Calculated properties

* Ge2 Mo1 Zr2 [P4/mbm]: LDA volume 17.0 Å3/atom
* Co2 Mg1 Sc1 [Cmcm]: HSE06 volume 14.0 Å3/atom
* Ag3In2Sn2 [C2/m]: GGA-PBEsol volume 22.4 Å3/atom
* Ba2 Fe1 Nb1 O6 [Fm-3m]: CHGNet 0.3.0 (machine-learned potential) (remark: not the ground state) volume 13.9 Å3/atom
* Mg2 Pb10 S3 Se6 Te3 [I4/mmm]: PET-OMat-S (machine-learned potential) volume 29.5 Å3/atom
* Ag2 Ga1 In1 S6 Zn2 [P1]: PET-OMAD-S (machine-learned potential) volume 21.3 Å3/atom
* InI2 [Pnna]: PET-OMAD-S (machine-learned potential) volume 40.8 Å3/atom; vs lab value: volume = 42.98 Å³/atom (diffraction)
* B2 YRh [Pm-3m]: PET-OMat-S (machine-learned potential) volume 20.2 Å3/atom; vs lab value: volume = 19.77 Å³/atom (diffraction)
* Ba1 Mg1 S2 [Pnma]: GGA-PBEsol volume 25.3 Å3/atom
* Ag3 Sc2 [I4/mmm]: HISS volume 19.5 Å3/atom
* Bi2 O6 Sr1 Zr1 [R3]: r²SCAN volume 15.8 Å3/atom
* Au1 Cu1 Mn2 Zr12 [Cmmm]: PET-OMat-S (machine-learned potential) volume 20.3 Å3/atom
* Cs1 Rb1 Se6 [P1]: GGA-PBEsol (remark: doubtful: it relaxed to a cell whose proportions differ from the given one's by over 8%) volume 32.4 Å3/atom
* ZrNi2Te3 [P21/m]: rev-vdW-DF2 volume 23.5 Å3/atom
* Ag1 Cu1 Sr2 Zn1 [Cm]: LDA volume 23.2 Å3/atom
* Bi2 K1 Mg2 Rb1 [P4mm]: PET-OMAD-S (machine-learned potential) volume 34.0 Å3/atom
* IrAlO4 [Cmmm]: r²SCAN volume 9.8 Å3/atom
* I3 Li2 Tl1 [P-4m2]: r2SCAN+rVV10 volume 33.6 Å3/atom
* Cu1 Se2 [P63/mmc]: r²SCAN volume 20.7 Å3/atom; vs lab value: Cu1 Se2 (Pnnm): volume = 19.43 Å³/atom (diffraction)
* Al1 In1 Se2 [P-1]: GGA-PBEsol volume 25.9 Å3/atom
* Ba2SrCl6 [Immm]: HSE06 volume 31.6 Å3/atom
* In1 Sc1 Te3 [Cmc21]: rVV10 volume 33.9 Å3/atom
* Au3 Ba1 Bi3 [P63/m]: PET-MAD-S 1.6 (machine-learned potential) volume 28.7 Å3/atom
* chalcopyrite ZnGeSb2: r²SCAN volume 28.2 Å3/atom